KSbS2 (C2/c) by PET-MAD-S 1.6 (machine-learned potential) => volume 30 Å3/atom
LaYCu2Se4 (P-3m1) by BLYP => volume 33 Å3/atom
HfNb3S6 (R-3) by MACE-MPA-0 (machine-learned potential) => volume 22 Å3/atom
MgAg2SiSe4 (Pmn21) by GGA-PBEsol => volume 24 Å3/atom
rock-salt germanium(II) selenide (Fm-3m) by HSE (remark: doubtful: the cell's symmetry or starting geometry may have kept it from a lower structure) => volume 22 Å3/atom; vs experiment: GeSe (Pnma): volume = 22.91 Å³/atom (diffraction)
LaCoAl4Ge2 (R-3m) by GGA-PBEsol => volume 19 Å3/atom
Sn3Ge2Si (I-4m2) by rev-vdW-DF2 => volume 30 Å3/atom
AgAlSSe (I212121) by HSE => volume 23 Å3/atom
YPt2Zn (I4/mmm) by PET-OMAD-S (machine-learned potential) => volume 17 Å3/atom
Cd3ZnTe3S (Pmm2), uniaxial strain ε = -1% along [001] by PET-OMat-S (machine-learned potential) => volume 32 Å3/atom
ordered Sc0.75Al0.25N (I4/mmm), +0.5% isotropic strain within the (001) plane by mBEEF => volume 11 Å3/atom
CGe (Pmm2) by PET-OMat-S (machine-learned potential) => volume 12 Å3/atom
ordered CdS0.8Se0.2 (Cm), uniaxial strain ε = +3% along [010] by PET-OMat-S (machine-learned potential) => volume 27 Å3/atom
Rh2CuIn3 (Cmmm) by PET-OMat-S (machine-learned potential) => volume 17 Å3/atom
Sr2Ag2PAs (P-6m2), 4 GPa by HSE => volume 23 Å3/atom
VNbWC3 (I4mm), +0.5% uniaxial strain along [100] by HSE => volume 10 Å3/atom
Sr2Mn2OSe2F2 (I4/mmm) by GGA-PBEsol => volume 17 Å3/atom
CsLiGeF6 (P312), -1.5% isotropic strain within the (0001) plane by r²SCAN => volume 16 Å3/atom
NbAgRu (P63/mmc) by r2SCAN-L => volume 16 Å3/atom
VHfS4 (P-6m2) by r2SCAN+D3(BJ) => volume 20 Å3/atom
Sn4Ge3Pb2Si (R3m) by HSE => volume 31 Å3/atom
LaPdHgGa2 (F222) by HSE => volume 21 Å3/atom
PtNi2Si4 (R-3m), at 3 GPa by GGA-PBEsol => volume 13 Å3/atom
BiP3 (R3) by MACE-MPA-0 (machine-learned potential) => volume 24 Å3/atom